First-principles data

1. aluminum antimonate (AlSbO₄) (P-42₁m, no. 113): G0W0 with the Bethe-Salpeter equation (from r²SCAN) computed G0W0+BSE optical gap 4.29 eV, energy of the lowest-lying direct excitonic state at the G₀W₀+BSE level 4.29 eV, computed exciton binding energy included in the optical gap 0.31 eV
2. Mg₃WN₄ (I-42m, no. 121): G0W0 with the Bethe-Salpeter equation (from r²SCAN) (remark: estimated for the indirect exciton, with the direct one at 4.42 eV) computed G0W0+BSE optical gap 4.18 eV
3. Zr3Sn7O20 (P2/m): G0W0 with the Bethe-Salpeter equation (from r²SCAN) computed G0W0+BSE optical gap 3.53 eV, energy of the lowest-lying direct excitonic state at the G₀W₀+BSE level 3.53 eV, computed exciton binding energy included in the optical gap 0.25 eV
4. InSb₃S₆ (Cmc2₁, no. 36): G0W0 with the Wannier-Mott model (from r²SCAN) (remark: with the binding by the Wannier-Mott model) computed G0W0+BSE optical gap 2.10 eV, energy of the lowest-lying direct excitonic state at the G₀W₀+BSE level 2.10 eV
5. gallium(III) sulfide (Ga₂S₃) (I-42d, no. 122): G0W0 with the Wannier-Mott model (from r²SCAN) (remark: with the binding by the Wannier-Mott model) computed G0W0+BSE optical gap 3.07 eV; vs experiment: Ga2S3 (Cc): band gap = 2.8 eV
6. zirconia (ZrO₂) (P-3m1, no. 164): G0W0 with the Bethe-Salpeter equation (from r²SCAN) (remark: estimated for the indirect exciton, with the direct one at 5.69 eV) computed G0W0+BSE optical gap 5.11 eV; vs experiment: ZrO2 (monoclinic, P21/c): band gap = 5.83 eV (direct)
7. Mg3NF3 (Pm-3m): G0W0 with the Bethe-Salpeter equation (from r²SCAN) computed G0W0+BSE optical gap 6.45 eV, energy of the lowest-lying direct excitonic state at the G₀W₀+BSE level 6.45 eV, computed exciton binding energy included in the optical gap 0.67 eV
8. Sc2IF5 (Cmmm): G0W0 with the Bethe-Salpeter equation (from r²SCAN) computed G0W0+BSE optical gap 4.02 eV, energy of the lowest-lying direct excitonic state at the G₀W₀+BSE level 4.02 eV, computed exciton binding energy included in the optical gap 1.46 eV
9. chalcopyrite lithium gallium telluride: G0W0 with the Wannier-Mott model (from r²SCAN) (remark: estimated for the indirect exciton, with the direct one at 2.99 eV, and with the binding by the Wannier-Mott model) computed G0W0+BSE optical gap 2.90 eV; vs experiment: band gap = 2.31 eV (chalcopyrite)
10. Cs₂PbTe₂ (Ibam, no. 72): G0W0 with the Bethe-Salpeter equation (from r²SCAN) computed G0W0+BSE optical gap 2.23 eV, energy of the lowest-lying direct excitonic state at the G₀W₀+BSE level 2.23 eV, computed exciton binding energy included in the optical gap 0.51 eV
11. Ag₂CdSiTeS₃ (Cm, no. 8): G0W0 with the Wannier-Mott model (from r²SCAN) (remark: estimated for the indirect exciton, with the direct one at 1.82 eV, and with the binding by the Wannier-Mott model) computed G0W0+BSE optical gap 1.63 eV
12. alpha-PbO2-type tin dioxide: G0W0 with the Wannier-Mott model (from r²SCAN) (remark: with the binding by the Wannier-Mott model) computed G0W0+BSE optical gap 3.55 eV, energy of the lowest-lying direct excitonic state at the G₀W₀+BSE level 3.55 eV; vs experiment: SnO2 (Pbcn): band gap = 3.74 eV (film, optical transmission)
13. Ba₂Sr₄Hf₃O₁₀S₂ (Cmce, no. 64): G0W0 with the Wannier-Mott model (from r²SCAN) (remark: with the binding by the Wannier-Mott model) computed G0W0+BSE optical gap 4.70 eV, energy of the lowest-lying direct excitonic state at the G₀W₀+BSE level 4.70 eV
14. RbReO4 (I41/a): G0W0 with the Bethe-Salpeter equation (from r²SCAN) computed G0W0+BSE optical gap 4.43 eV, energy of the lowest-lying direct excitonic state at the G₀W₀+BSE level 4.43 eV, computed exciton binding energy included in the optical gap 3.12 eV
15. ilmenite-type ZnSiO3 (R-3): G0W0 with the Bethe-Salpeter equation (from r²SCAN) (remark: estimated for the indirect exciton, with the direct one at 6.73 eV) computed G0W0+BSE optical gap 6.52 eV
16. C2H6ON2 (P21/c): G0W0 with the Bethe-Salpeter equation (from r²SCAN) computed G0W0+BSE optical gap 6.53 eV, energy of the lowest-lying direct excitonic state at the G₀W₀+BSE level 6.62 eV, computed exciton binding energy included in the optical gap 1.74 eV
17. TiV2MoO10 (P4/n): G0W0 with the Bethe-Salpeter equation (from r²SCAN) computed G0W0+BSE optical gap 1.97 eV, energy of the lowest-lying direct excitonic state at the G₀W₀+BSE level 1.97 eV, computed exciton binding energy included in the optical gap 0.70 eV
18. KTmZrSe₄ (P2/c, no. 13): G0W0 with the Bethe-Salpeter equation (from r²SCAN) (remark: 4f levels left out) computed G0W0+BSE optical gap 2.18 eV, energy of the lowest-lying direct excitonic state at the G₀W₀+BSE level 2.18 eV, computed exciton binding energy included in the optical gap 0.29 eV
19. LiAl₂O₂N (Cmc2₁, no. 36): G0W0 with the Bethe-Salpeter equation (from r²SCAN) computed G0W0+BSE optical gap 6.49 eV, energy of the lowest-lying direct excitonic state at the G₀W₀+BSE level 6.50 eV, computed exciton binding energy included in the optical gap 0.44 eV
20. LaTiSbO₆ (P2/m, no. 10): G0W0 with the Bethe-Salpeter equation (from r²SCAN) computed G0W0+BSE optical gap 4.14 eV, energy of the lowest-lying direct excitonic state at the G₀W₀+BSE level 4.18 eV, computed exciton binding energy included in the optical gap 0.31 eV
21. Hf₅Sn₇O₂₄ (Pmmm, no. 47): G0W0 with the Bethe-Salpeter equation (from r²SCAN) computed G0W0+BSE optical gap 4.11 eV, energy of the lowest-lying direct excitonic state at the G₀W₀+BSE level 4.11 eV, computed exciton binding energy included in the optical gap 0.29 eV
22. Li₃NdAs₂ (P-3m1, no. 164): G0W0 with the Wannier-Mott model (from r²SCAN) (remark: estimated for the indirect exciton, with the direct one at 1.65 eV, and with the binding by the Wannier-Mott model; 4f levels left out) computed G0W0+BSE optical gap 0.87 eV
23. zinc-blende BP (F-43m): G0W0 with the Wannier-Mott model (from r²SCAN) (remark: estimated for the indirect exciton, with the direct one at 4.49 eV, and with the binding by the Wannier-Mott model) computed G0W0+BSE optical gap 2.12 eV; vs experiment: band gap = 2.0 eV (300 K)
24. Li₂La₈Si₆O₂₄(O₂) (P-3, no. 147): G0W0 with the Bethe-Salpeter equation (from r²SCAN) computed G0W0+BSE optical gap 4.21 eV, energy of the lowest-lying direct excitonic state at the G₀W₀+BSE level 4.26 eV, computed exciton binding energy included in the optical gap 1.65 eV